DFT results

SCAN gives Tl-2212 (Cu$_2$CaBa$_2$Tl$_2$O$_8$) a cell volume per atom of 14.7 Å³/atom. Experimentally, it has a volume of 14.52 Å³/atom (diffraction).
MS2 gives YCrO4 (space group I41/amd) a total magnetic moment per atom of 0.17 Bohr magnetons per atom.
RPBE gives Ni$_{13}$Nd$_3$B$_2$ (space group No. 191) a cell volume per atom of 13.8 Å³/atom. When it is measured, the volume is 13.14 Å³/atom (diffraction).
OFR2 predicts that LuPrSe$_3$ (space group No. 63) (remark: 4f levels left out) has a computed smallest direct band-gap energy E$_g$,dir of 0.96 eV.
RPBE gives chalcopyrite AlCuSe$_2$ a cell volume per atom of 23.0 Å³/atom. When it is measured, the volume is 21.54 Å³/atom (diffraction).
RPBE predicts that In$_2$Zn$_2$S$_5$ (space group No. 160) has a cell volume per atom of 24.1 Å³/atom. Measurements on In2Zn2S5 (R3m) find a volume of 22.00 Å³/atom (diffraction).
LAK gives CoF2 (space group P42/mnm) (remark: in its own antiferromagnetic order) a total magnetic moment per atom of 0.00 Bohr magnetons per atom.
AM05 gives tephroite (Mn$_2$SiO$_4$) a bulk elastic modulus of 120 GPa. When it is measured, the bulk modulus is 129.8 GPa (single crystal, 295 K, Brillouin spectroscopy).
HISS predicts that RbSb (space group No. 19) (structure from r2SCAN with the rVV10 vdW correction) has a computed smallest direct band-gap energy E$_g$,dir of 1.27 eV. In the lab, it shows a band gap of 0.88 eV.
PBE0 gives monoclinic TlAsSe₂ (space group P2₁/c) (remark: it relaxed far from the starting structure) a computed smallest direct band-gap energy E$_g$,dir of 2.45 eV.
AM05 predicts that monoclinic As$_2$Te$_3$ has an E$_f$ of -0.02 eV/atom. Experiment gives it a formation enthalpy of -9 kcal/mol (298 K).
r²SCAN+D3 gives Heusler MnRh$_2$Ge (space group No. 225) a spin magnetic moment μ$_S$ on the rhodium atom of 0.55 μ_B and a spin magnetic moment μ$_S$ on the manganese atom of 3.85 μ_B.